Calculated properties

When MgSc2Ag (space group Fm-3m) (on the lattice of MgY2Ag) is calculated with AM05, the density of states within about 0.2 eV of the Fermi level is 1.277 states/eV per atom and the mean Fermi velocity is 2.704 10⁵ m/s. We ran HSE03 on Zr8Co2CuNi (space group P422) and found that its volume is 18.4 Å³ per atom. We ran r²SCAN-L on AgRhCuSi (space group F-43m) (using the IrRhCuSi cell parameters) and found that its computed band gap is 0.00 eV. We ran rMS-RPBEl on β-GaN (-3% (110) biaxial strain) and found that its volume is 11.0 Å³ per atom. Experiment gives unstrained GaN (P63mc) a volume of 11.52 Å³/atom (diffraction). We ran HISS on RbIBr2 (space group R-3m) and found that its computed band gap is 3.21 eV. We ran r²SCAN+SOC on Ta5Fe (space group P4/mmm) and found that its net moment is 0.10 μB per atom. We ran BEEF-vdW on W2Ti2Te5Se3 (space group Pm) and found that its density of states within about 0.4 eV of the Fermi level is 0.458 states/eV per atom. We ran r²SCAN on Cd5ZnS4Te2 (space group P3m1) and found that its energy of formation is -0.69 eV per atom. We ran optB86b-vdW on Ca3Sn2PbTe6 (space group C2/m) (remark: doubtful: it includes the strain energy of another functional's geometry) and found that its energy of formation is -1.02 eV per atom. We ran PET-OMat-S (machine-learned potential) on AlSc3GaN5 (space group R3m) and found that its energy of formation is -1.39 eV per atom. When TiRu2AgAl2 (space group Cmmm) is calculated with PET-OMAD-S (machine-learned potential), the energy of formation is -0.49 eV per atom. When Pb4SnSe2Te3 (space group R3m) is calculated with HISS, the computed band gap is 0.87 eV. We ran GGA-PBEsol on Rb2SF4Br2 (space group I4/mmm) (remark: without LO-TO splitting) and found that its top optical phonon is 482 cm⁻¹. When Ag2CdSiO4 (space group I-42m) is calculated with DD-r²SCANH, the computed smallest direct gap is 2.695 eV. When CaMg5N4 (space group C2) is calculated with GGA-PBEsol (remark: doubtful), the hole mass (harmonic mean over directions) is 0.403 m_e. When HfZrSnSe6 (space group R3) is calculated with HSE06, the computed smallest direct gap is 1.303 eV. We ran HSE06 on TiSi2C3 (space group P3m1) (using the TaSi2C3 cell parameters) and found that its computed band gap is 1.77 eV. We ran r²SCAN on Ga3P2As (space group I-4m2) (-3% (001) biaxial strain) and found that its lattice constant a is 3.788 Å, its lattice constant c is 16.97 Å, its density is 4.720 g/cm³, its mean distance to the nearest neighbour is 2.354 Å, its shortest distance from As to its first shell of neighbours is 2.403 Å and its longest distance from As to its first shell of neighbours is 2.403 Å. We ran mBEEF on Ti6HfTa2In3 (space group Cmmm) and found that its volume is 18.3 Å³ per atom. When SbCrO3 (space group R3c) is calculated with PBEsol+SOC, the net moment is 0.00 μB per atom. When wurtzite CdS (+0.5% (11-20) biaxial strain) is calculated with B3PW91, the computed band gap is 2.27 eV. In experiments on unstrained CdS (hexagonal, P63mc), the band gap is 2.42 eV. When InAl2As3 (space group Imm2) (-3.6% (001) biaxial strain) is calculated with mBJ, the computed smallest direct gap is 1.978 eV. We ran PBEsol+D3(BJ) on BeZnS2 (space group P-4m2) (remark: without LO-TO splitting) and found that its top optical phonon is 583 cm⁻¹. When La3Ge (space group I4/mmm) is calculated with GGA-PBEsol (remark: doubtful), the Drude plasma energy (along c) is 4.741 eV. We ran GGA-PBEsol on Mg2Si (space group P-62m) and found that its elastic constant C33 is 102.3 GPa, its elastic constant C44 is 32.34 GPa, its Poisson's ratio (Hill average) is 0.247, its longitudinal speed of sound in a polycrystal is 7.056 km/s, its transverse speed of sound in a polycrystal is 4.092 km/s and its elastic Debye temperature is 504.0 K. In the lab, Mg2Si (Fm-3m) shows a Poisson's ratio of 0.18 and a Debye temperature of 450 K (300 K). We ran optB86b-vdW on SnGeBi2Te5 (space group R3m) and found that its volume is 33.0 Å³ per atom. When SrCu2Se2 (space group I4/mmm) is calculated with r²SCAN (remark: doubtful), the mean electron mass is 0.15 electron masses. When Li4TeSeS4 (space group C2/m) is calculated with r²SCAN+D3(BJ) (remark: doubtful: it includes the strain energy of another functional's geometry), the energy of formation is -0.84 eV per atom. We ran HSE06 on Hg3ZnS3Se (space group Pm) and found that its highest zone-centre vibration of the computed cell is 298.7 cm⁻¹. We ran HSE06 on Hf3Bi2 (space group R-3m) and found that its volume is 25.1 Å³ per atom. When CaO2 (space group Pna21) is calculated with r²SCAN, the longest distance from Ca to its first shell of neighbours is 2.448 Å. We ran rVV10 on HgPO2I (space group P21/m) (remark: doubtful: it relaxed to a cell whose proportions differ from the given one's by over 8%) and found that its mean electron mass is 0.69 electron masses.